DFT results

We ran SevenNet-0 (machine-learned potential) on cubic Au (space group Fm3̄m) and found that its V/N is 18.1 A^3/atom. Measurements on it find a volume of 16.96 Å³/atom (diffraction).
We ran MACE-MPA-0 (machine-learned potential) on monoclinic LiNaAg₂O₂ (space group C2/c) and found that its V/N is 14.8 A^3/atom.